Simulation summary

1. Gd1 K1 Po2 in P63/mmc, no. 194: r2SCAN meta-GGA heat of formation -1.37 eV atom⁻¹
2. Ge1 La1 O6 Ta1 in P-31c, no. 163: DFT (PBEsol) (remark: without LO-TO splitting) maximum zone-center phonon frequency (no LO-TO splitting) 742 1/cm
3. ScYPtGa in Amm2: r2SCAN meta-GGA λ_e-ph 0.781, electron mean free path λ (300 K) 2.238 nm
4. K1 Nb1 O6 Y2 in C2/m, no. 12: MACE-MPA-0 (machine-learned potential) heat of formation -3.14 eV atom⁻¹
5. Al2 As1 In1 Sb2 in P3m1, no. 156, cell parameters taken from InGa2AsSb2: r2SCAN meta-GGA computed band gap 0.23 eV
6. AuSbSn in F-43m: WC heat of formation -0.01 eV atom⁻¹
7. Ba1 O6 Sr5 in C2/m, no. 12: DFT (PBEsol) (remark: doubtful: two programs disagree under PBEsol) directionally averaged lattice thermal conductivity κ_L at room temperature 4.176 W/(m K), average κ_L at room temperature (isotopically pure) 4.182 W/(m K)
8. Rh2Bi2SeS in P21: HSE06 hybrid DFT heat of formation -0.59 eV atom⁻¹
9. Bi1 Hf2 Na1 O6 in Imm2, no. 44, uniaxial [001] strain of +2%: DFT (PBEsol) strain-induced change in total energy 2.833 meV atom⁻¹, σ_uniaxial (tensile > 0) 3.438 GPa
10. Ag1 In1 Sn1 Zr1 in Pmmm, no. 47: DFT (PBEsol) Poisson's ratio (Voigt–Reuss–Hill average) 0.318, longitudinal wave velocity of the polycrystalline aggregate 4.204 km/s, speed of sound (shear waves, polycrystal) 2.173 km/s, θ_D from the mean sound velocity 265.2 K
11. K1 O4 Ta1 Tl2 in Cm, no. 8, under biaxial strain of -1.5% in the (001) plane: DD-RSH-CAM computed minimum direct band gap 4.905 eV
12. Co3 Ni2 Ru1 Sc6 in I4mm, no. 107: DFT-LDA (remark: doubtful: it includes the strain energy of another functional's geometry) E_mix (ref. Sc3Ru2Ni and Sc3Co2Ni, both P4/mmm) -7.433 meV atom⁻¹
13. Cd1 O4 Sn3 in Amm2, no. 38: rVV10 (remark: without LO-TO splitting) maximum zone-center phonon frequency (no LO-TO splitting) 468 1/cm
14. Au2 Mg1 Ta1 in Pmmm, no. 47: r2SCAN meta-GGA heat of formation -0.27 eV atom⁻¹
15. Cd1 F6 Sc1 Tl1 in P312, no. 149, cell parameters taken from CsScCdF6: PET-MAD-S 1.6 (machine-learned potential) lowest ω_opt(Γ) (< 0 if imaginary) 34.75 1/cm
16. ordered Ga0.5Al0.5P0.5As0.5 in R3m, no. 160, uniaxial [0001] strain of -3%: PET-MAD-S 1.6+D3(BJ) (machine-learned potential) (remark: without LO-TO splitting) maximum zone-center phonon frequency (no LO-TO splitting) 451 1/cm
17. Al1 Ge1 La1 in P-6m2, no. 187: HSE06 hybrid DFT heat of formation -0.82 eV atom⁻¹
18. Ag2 As1 Cu1 Te4 in I-4, no. 82, under biaxial strain of -1% in the (110) plane: PET-OMAD-S (machine-learned potential) (remark: without LO-TO splitting) maximum zone-center phonon frequency (no LO-TO splitting) 198 1/cm
19. Mn2 O6 Zr1 in P-31m, no. 162: r2SCAN meta-GGA (remark: not the ground state) mean atomic volume 10.3 Å³ per atom
20. Hf2S in P63/mmc, +1.2% biaxial strain in the (10-10) plane: HSE06 hybrid DFT lowest ω_opt(Γ) (< 0 if imaginary) 77.71 1/cm
21. Ca2Au in I4/mmm: DFT (PBEsol) out-of-plane (c-axis) ρλ product 13.18 10⁻¹⁶ Ω m², Poisson's ratio (Voigt–Reuss–Hill average) 0.284, longitudinal wave velocity of the polycrystalline aggregate 3.190 km/s, speed of sound (shear waves, polycrystal) 1.752 km/s, θ_D from the mean sound velocity 190.7 K
22. H4 La4 S2 Se1 Te1 in C2/m, no. 12: DD-r2SCANH computed minimum direct band gap 3.228 eV
23. beta-Lu2Si2O7, (100)-plane biaxial strain: +3%, cell clamped out of plane: PBEsol+D3(BJ) computed band gap 4.51 eV [lab value: unstrained Lu2Si2O7 (C2/m): optical gap = 7.15 eV (10 K, exciton peak in synchrotron VUV luminescence excitation)]
24. ScSF in Pnma: r2SCAN meta-GGA theoretical density 3.282 g/cm^3, mean NN distance 2.284 Å, lattice parameter a 6.177 Å, b-axis length 3.677 Å, cell length c 8.557 Å, ⟨d_NN⟩ (Sc site, 3-fold coordination) 2.166 Å